Calculated properties

## tetragonal SnZnO2 (P4/nmm)
r²SCAN results
theoretical direct gap Eg,dir: 1.681 eV

## rhombohedral SnHfO4 (R-3m)
SevenNet-l3i5 (machine-learned potential) results
cell volume per atom: 11.3 Å^3/atom

## HfTiO4 (I41md), +2.25% biaxial strain in the (001) plane
GGA-PBE results
cell volume per atom: 12.1 Å^3/atom

## orthorhombic TiHf4Si5 (Immm)
r²SCAN results
theoretical bandgap: 0.00 eV

## trigonal ZrCu2P2 (P-3m1), +2.4% uniaxial strain along [0001]
LDA results
cell volume per atom: 14.9 Å^3/atom

## triclinic InYGeSiO7 (P1), -1% biaxial strain in the (001) plane
PET-OMat-S+D3(BJ) (machine-learned potential) results
strain energy Es: 1.533 meV/atom
mean in-plane stress σ∥ (positive = tensile): -1.908 GPa

## NaCuB2Te4 (I422), at 8 GPa
GGA-PBEsol results
a: 7.168 angstrom
c-axis lattice parameter: 5.813 angstrom
density: 6.879 g/cc
average nearest-neighbor distance: 2.412 angstrom
d_min(Te–first shell): 2.248 angstrom
longest Te bond length in the first coordination shell: 2.248 angstrom

## rhombohedral Ti3HfLa4O14 (R-3m), -1.2% biaxial strain in the (0001) plane
r²SCAN results
theoretical bandgap: 3.52 eV

## rhombohedral BiSb7Te12 (R3m), -1% biaxial strain in the (0001) plane
PBE+D3(BJ) results
strain energy Es: 1.434 meV/atom
mean in-plane stress σ∥ (positive = tensile): -0.722 GPa

## rhombohedral RuZrN2 (R-3m)
r²SCAN results
remark: without LO-TO splitting
highest optical phonon frequency at Γ: 591 cm-1

## SiGe (P3m1)
RPBE results
B0: 71 GPa

## trigonal Li2ZrN2 (lithium zirconium nitride) (P-3m1), -1.5% uniaxial strain along [11-20]
GGA-PBEsol results
a: 3.254 angstrom
c-axis lattice parameter: 5.443 angstrom
density: 4.468 g/cc
average nearest-neighbor distance: 2.088 angstrom
d_min(Li–first shell): 2.054 angstrom
longest Li bond length in the first coordination shell: 2.270 angstrom
experimental value: unstrained Li2ZrN2 (P-3m1): a = 3.285, c = 5.461 Å (powder diffraction)

## orthorhombic SnAl2Zr (Pmm2)
GGA-PBE results
ΔEf: -0.18 eV/atom

## 1T-hafnium diselenide (P-3m1), -1.5% biaxial strain in the (0001) plane
LDA results
strain energy Es: 5.328 meV/atom
mean in-plane stress σ∥ (positive = tensile): -2.050 GPa

## hexagonal Ti2TaN3 (P-6m2)
GGA-PBE results
⟨ρλ⟩ (orientational average): 13.93 10⁻¹⁶ Ω m²
ρλ figure of merit for basal-plane transport: 11.10 10⁻¹⁶ Ω m²
ρ0λ along c: 28.41 10⁻¹⁶ Ω m²

## tetragonal TaAlCa2O6 (P4/mmm)
PBE0 results
theoretical direct gap Eg,dir: 4.396 eV

## hexagonal In2PI (P-6m2)
LDA results
remark: without LO-TO splitting
highest optical phonon frequency at Γ: 345 cm-1

## rhombohedral Ga4PAsSb2 (R3m)
PET-OMAD-S (machine-learned potential) results
elastic tensor component C44: 27.36 GPa

## monoclinic NbTaN2 (C2/m), -2.4% uniaxial strain along [100], other dimensions held
r²SCAN results
average nearest-neighbor distance: 2.126 angstrom
d_min(N–first shell): 2.055 angstrom
longest N bond length in the first coordination shell: 2.356 angstrom

## orthorhombic Al3P2As (Imm2)
AM05 results
theoretical direct gap Eg,dir: 1.530 eV

## cubic Co2Mo (Fd-3m)
MACE-MPA-0 (machine-learned potential) results
Hill-averaged shear modulus GH: 91.62 GPa
isotropic Young's modulus in the Voigt–Reuss–Hill (VRH) scheme: 237.8 GPa
elastic tensor component C11: 311.7 GPa
elastic tensor component C12: 138.3 GPa
elastic tensor component C44: 95.07 GPa
polycrystalline Poisson's ratio ν (Hill average): 0.298

## trigonal Sn2SeTe3 (P3m1)
r2SCAN+rVV10 results
ΔEf: -0.08 eV/atom

## tetragonal ZrHf3O8 (I-42m), -1.5% biaxial strain in the (100) plane
GGA-PBEsol results
theoretical bandgap: 4.37 eV

## monoclinic In2O3 (indium oxide) (C2/m)
PET-MAD-S 1.6+D3(BJ) (machine-learned potential) results
cell volume per atom: 13.1 Å^3/atom
experimental value: In2O3 (R-3c): volume 12.61 Å³/atom (diffraction)